Crystal & Symmetry & System & Theory & Theoretical band gap Eg [eV] & experimental value \\
\hline
C8H4N2 & P21/c, monoclinic & - & DD-RSH-CAM & 5.94 & - \\
Re2W6Cr3 & C2/m, monoclinic & - & HISS & 0.00 & - \\
CdTiO3 & I4/mcm & - & optPBE-vdW & 1.70 & CdTiO3 (Pnma): band gap 2.8 eV (powder, diffuse reflectance) \\
PdVS2 & P-6m2, hexagonal & - & HSE06 & 0.00 & - \\
Al2PtCo2IrMn2 & P-4m2, tetragonal & - & HSE06 & 0.00 & - \\
CdAuLaCa & F-43m, cubic & fixed CaLaAuZn cell & HSEsol & 0.00 & - \\
sodium lanthanum titanate & P4/mmm, tetragonal & 2.5 GPa & B3LYP & 3.75 & - \\
ordered Cd0.2Hg0.8Se & I-4, tetragonal & under biaxial strain of -4.5% in the (001) plane & B3PW91 & 0.35 & - \\